{"formula": "Cd3Zn3Se2Te4", "sg": "P3m1, no. 156", "case": "uniaxial strain ε = +2% along [1-100]", "xc": "HSE06@PBE", "calculated smallest direct gap [eV]": 0.798}
{"formula": "TiMoN", "sg": "I4_1md, no. 109", "case": "(001) plane strained biaxially by +1.6%", "xc": "PBE", "strain normal to the (001) plane [%]": -2.066}
{"formula": "Cs2PbGeI6", "sg": "Fm-3m, no. 225", "xc": "PBE", "calculated band gap [eV]": 0.80}
{"formula": "Zr2TiS6", "sg": "P-3m1", "xc": "PBE", "density of states within about 0.2 eV of the Fermi level [states/eV per atom]": 0.347}
{"formula": "A-type La2O3", "expt.": "band gap 5.5 eV", "xc": "GW (G0W0 from PBE)", "calculated band gap [eV]": 5.40}
{"formula": "Cd3InGaO6", "sg": "R3m", "xc": "PBEsol", "formation energy [eV per atom]": -1.23}
{"formula": "LiCaAgAl", "sg": "F-43m", "xc": "PBEsol", "lattice constant a [Å]": 6.757, "density [g/cm³]": 3.916, "mean distance to the nearest neighbour [Å]": 2.926, "shortest distance from Li to its first shell of neighbours [Å]": 2.926, "longest distance from Li to its first shell of neighbours [Å]": 2.926}
{"formula": "CoRhAl2", "sg": "P4/mmm, no. 123", "case": "at the lattice parameters of RuRhAl2", "xc": "PBEsol", "density of states within about 0.2 eV of the Fermi level [states/eV per atom]": 0.406, "mean Fermi velocity [10⁵ m/s]": 3.486, "largest spin moment on one atom [μB]": 0.000, "Drude plasma energy (mean over directions) [eV]": 4.102, "Drude plasma energy (in the basal plane) [eV]": 4.093, "Drude plasma energy (along c) [eV]": 4.118}
{"formula": "W2S3Te", "sg": "Pmn2_1, no. 31", "xc": "PBE+D3(BJ)", "hole mass (harmonic mean over directions) [m_e]": 0.825, "shear modulus (Hill average) [GPa]": 45.47, "Young's modulus (Hill average) [GPa]": 108.6, "Poisson's ratio (Hill average)": 0.194}
{"formula": "Ta3CrO8", "sg": "Immm, no. 71", "case": "at the lattice parameters of V3CrO8", "xc": "PBE", "net magnetic moment [μB per atom]": 0.22}
{"formula": "Pt3Ni3GeSi5", "sg": "Pm, no. 6", "xc": "PBEsol", "shortest distance from Si to its first shell of neighbours [Å]": 2.346, "longest distance from Si to its first shell of neighbours [Å]": 3.020}
{"formula": "MgLa2TiO6", "sg": "R-3, no. 148", "xc": "PBE", "density [g/cm³]": 5.967, "mean distance to the nearest neighbour [Å]": 2.067, "lattice constant a [Å]": 5.633, "lattice constant c [Å]": 13.55, "mean distance from the Ti site to its 6 nearest neighbours [Å]": 1.969}
{"formula": "GeSi3C3Sn", "sg": "P3m1, no. 156", "case": "pressurized to 3 GPa", "xc": "WC", "density of states within about 0.4 eV of the Fermi level [states/eV per atom]": 0.160}
{"formula": "Sc3InN4", "sg": "R-3m, no. 166", "xc": "LAK", "calculated smallest direct gap [eV]": 2.264}
{"formula": "HfTiSe2Te2", "sg": "P2/m, no. 10", "xc": "r2SCAN", "density [g/cm³]": 6.384, "mean distance to the nearest neighbour [Å]": 2.673, "lattice constant a [Å]": 6.542, "lattice constant b [Å]": 3.761, "lattice constant c [Å]": 6.766, "β of the conventional cell [°]": 92.47}
{"formula": "Ti2TaNbAl12", "sg": "Pmmm", "xc": "SevenNet-l3i5 (machine-learned potential)", "remark": "without LO-TO splitting", "highest zone-center phonon frequency [cm⁻¹]": 341}
{"formula": "Mg3ZnO4", "sg": "Cmmm, no. 65", "case": "-2.4% strain along the [010] axis, no transverse cell relaxation", "xc": "PBE", "lowest optical phonon at the zone centre (negative if imaginary) [cm⁻¹]": 148.2}
{"formula": "CuSn4", "sg": "Ccce, no. 68", "case": "(001) plane strained biaxially by -1%", "xc": "CHGNet 0.3.0 (machine-learned potential)", "energy relative to the unstrained cell [meV/atom]": 0.314, "mean in-plane stress, positive in tension [GPa]": -0.260}
{"formula": "Fe2Co2Pt", "sg": "R3m, no. 160", "xc": "AM05", "remark": "doubtful: it includes the strain energy of another functional's geometry", "formation energy [eV per atom]": 0.09}
{"formula": "SnSSe", "sg": "P6_3mc, no. 186", "case": "at the lattice parameters of WSSe", "expt.": "SnSSe (alloy, P-3m1): band gap 1.59 eV (nanostructure, diffuse reflectance)", "xc": "PBEsol", "calculated band gap [eV]": 0.00}
{"formula": "Hf2Zr2C3N", "sg": "R-3m", "case": "+0.8% biaxial strain in the (10-10) plane", "xc": "PET-OMat-S (machine-learned potential)", "volume [Å³ per atom]": 12.7}
{"formula": "TiNb3C2N2", "sg": "R3m, no. 160", "case": "uniaxial strain ε = +1.5% along [11-20]", "xc": "PET-OMat-S (machine-learned potential)", "volume [Å³ per atom]": 11.0}
{"formula": "ZrSe2", "sg": "Pca2_1, no. 29", "expt.": "ZrSe2 (phase not stated): band gap 1.2 eV (single crystal, 298 K, indirect, E perpendicular to c, optical transmission)", "xc": "HSE06@PBE", "calculated band gap [eV]": 1.41}
{"formula": "SrCN2", "sg": "R-3m, no. 166", "case": "at the lattice parameters of CaCN2", "xc": "HSE06@PBE", "calculated band gap [eV]": 4.80}